First-principles data

Formula; Symmetry; System; Method; Remark; Result; measured
2H-tantalum disulfide; -; atomically thin sheet, 1 layer; PBE+D3(BJ); -; work function Φ 5.91 eV; TaS2 (P63/mmc): work function 5.6 eV
zinc-blende InP; F-43m; (110) surface, 4.2 Å film; HSE06@PBE; -; E_vac − E_CBM 3.35 eV; electron affinity 4.4 eV ((110) face, derived from the photoelectric threshold)
ScB3O6; C2; Mg substituting for Sc, 1 in 4; DFT (PBE); -; ΔE_sub 4.33 eV; -
orthorhombic GaNi2Sb; Pmn2_1; (100) surface, 7.3 Å film; DFT (PBEsol); -; surface energy 1.37 J m-2; -
tetragonal Bi2Fe2Rb; I4/mmm; (101) surface, 7.0 Å film; DFT (PBE); doubtful: it includes the strain energy of another functional's geometry; surface energy 0.58 J m-2; -
orthorhombic Sn2Li7; Cmmm; neutral Sn-site vacancy (VSn) (next to 14 Li), 36-atom cell, Li-rich; DFT (PBEsol); -; energy of formation 0.81 eV; -
rhombohedral NbTa2HfC3; R3m; -; DFT (PBE); -; "lattice parameter a 3.181 Å; c lattice constant 30.79 Å"; -
WMo3SeTe7; P3m1; -; r²SCAN+rVV10; -; "lattice parameter a 3.510 Å; c lattice constant 28.11 Å"; -